Simulation summary

When zirconyl oxalate (ZrO(C2O4)) [C2/c, monoclinic] is calculated with HSE06+D3, the calculated smallest direct band-gap energy E_g,dir is 4.66 eV and the D_calc is 3.19 g/cm^3. When AuSbS3 [Pbcm, orthorhombic] is calculated with r2SCAN+rVV10, the calculated smallest direct band-gap energy E_g,dir is 0.68 eV. We ran r2SCAN+rVV10 on Pd2SnS12 [P-1] and found that its calculated smallest direct band-gap energy E_g,dir is 1.09 eV. We ran HSE06 hybrid DFT on Sr2Be3Sc2SiO10 [R3m] and found that its calculated smallest direct band-gap energy E_g,dir is 5.57 eV. When K4CdSbP [R3m, rhombohedral] is calculated with HSE06 hybrid DFT, the calculated smallest direct band-gap energy E_g,dir is 1.37 eV and the calculated fundamental gap including spin–orbit effects is 1.22 eV. When Cs7Li5As28 [Fd-3m] is calculated with HSE06 hybrid DFT, the calculated smallest direct band-gap energy E_g,dir is 1.85 eV and the D_calc is 3.06 g/cm^3. We ran r2SCAN+U on Cs2Ga2(O2)(PO4)2 [P-1, triclinic] and found that its calculated smallest direct band-gap energy E_g,dir is 4.07 eV. When barium hexagallate (BaGa12O19) [P6_3mc, hexagonal] is calculated with HSE06 hybrid DFT, the calculated smallest direct band-gap energy E_g,dir is 4.11 eV. When Fe2W2O9 [Cmc21] is calculated with r2SCAN+U, the calculated smallest direct band-gap energy E_g,dir is 2.36 eV. We ran r2SCAN meta-GGA on scheelite-type yttrium arsenate and found that its calculated smallest direct band-gap energy E_g,dir is 4.92 eV. We ran r2SCAN+U+rVV10 on NiFeHfO5 [Pca2_1, orthorhombic] and found that its calculated smallest direct band-gap energy E_g,dir is 0.73 eV. We ran r2SCAN+U+rVV10 on CoSbO3 [Pca21] and found that its calculated smallest direct band-gap energy E_g,dir is 2.69 eV. When ScAl3N4 [Cm, monoclinic] is calculated with HSE06 hybrid DFT, the calculated smallest direct band-gap energy E_g,dir is 5.09 eV. We ran r2SCAN+rVV10 on MgNi4S5 [I4/mmm] and found that its calculated smallest direct band-gap energy E_g,dir is 0.91 eV. We ran r2SCAN meta-GGA on FrAu [Pm-3m] and found that its calculated smallest direct band-gap energy E_g,dir is 1.81 eV. When CuBS2 [P-4m2, tetragonal] is calculated with HSE06 hybrid DFT, the calculated smallest direct band-gap energy E_g,dir is 1.90 eV. Measurements on CuBS2 (I-42d) find a band gap of 3.61 eV (powder, UV-Vis diffuse reflectance). When CuTeCl [Ibca] is calculated with HSE06 hybrid DFT, the calculated smallest direct band-gap energy E_g,dir is 1.21 eV and the calculated fundamental gap including spin–orbit effects is 1.16 eV. Experiment gives CuTeCl (I41/amd) an optical gap of 1.4 eV (single crystal, 298 K, spectral reflectance). We ran HSE06 hybrid DFT on Ag2BeF6 [P2/c, monoclinic] and found that its calculated smallest direct band-gap energy E_g,dir is 3.11 eV. When Pd2TiO6 [Cmmm] is calculated with r2SCANh, the calculated smallest direct band-gap energy E_g,dir is 0.51 eV, the calculated fundamental gap including spin–orbit effects is 0.54 eV, the D_calc is 6.32 g/cm^3 and the energy relative to the most stable decomposition products is 48 meV atom⁻¹. When SrV3NSe4 [P2/m, monoclinic] is calculated with HSE06 hybrid DFT, the calculated smallest direct band-gap energy E_g,dir is 1.00 eV and the D_calc is 4.99 g/cm^3. We ran HSE06 hybrid DFT on MnCr2S4 [C2/m] and found that its calculated smallest direct band-gap energy E_g,dir is 1.94 eV. When (CH3Cl)2(Cl2) [P2_1/c, monoclinic] is calculated with HSE06 hybrid DFT, the calculated smallest direct band-gap energy E_g,dir is 4.41 eV. When LiAg2VO4 [P2/c, monoclinic] is calculated with r2SCAN meta-GGA, the calculated smallest direct band-gap energy E_g,dir is 1.71 eV. We ran r2SCAN+rVV10 on Si3BP5 [P21] and found that its calculated smallest direct band-gap energy E_g,dir is 1.15 eV. When double perovskite Cs2BiCuCl6 is calculated with HSEsol, the calculated smallest direct band-gap energy E_g,dir is 3.25 eV, the calculated fundamental gap including spin–orbit effects is 1.64 eV, the D_calc is 4.44 g/cm^3 and the energy relative to the most stable decomposition products is 13 meV atom⁻¹. When silicon ditelluride (SiTe2) [Ibam, orthorhombic] is calculated with HSE06 hybrid DFT, the calculated smallest direct band-gap energy E_g,dir is 1.15 eV. We ran r2SCAN meta-GGA on stishovite (SiO2) [P42/mnm] and found that its calculated smallest direct band-gap energy E_g,dir is 6.51 eV. Measurements on SiO2 (P42/mnm) find an optical gap of 8.75 eV (single crystal, 290 K, optical absorption threshold). We ran r2SCAN meta-GGA on InZr2SiN5 [Pnma] and found that its calculated smallest direct band-gap energy E_g,dir is 1.91 eV. When wurtzite magnesium telluride is calculated with HSE06 hybrid DFT, the calculated smallest direct band-gap energy E_g,dir is 3.38 eV. In experiments on it, the band gap is 3.49 eV (β, wurtzite, direct). We ran r2SCAN+U+rVV10 on Mo2OBr2 [C2/m, monoclinic] and found that its calculated smallest direct band-gap energy E_g,dir is 2.35 eV. We ran HSE06 hybrid DFT on NaLaTaMoO6 [P2_1, monoclinic] and found that its calculated smallest direct band-gap energy E_g,dir is 2.63 eV. When HfTiSiO6 [P2_12_12, orthorhombic] is calculated with HSE06 hybrid DFT, the calculated smallest direct band-gap energy E_g,dir is 4.02 eV and the calculated fundamental gap including spin–orbit effects is 3.93 eV.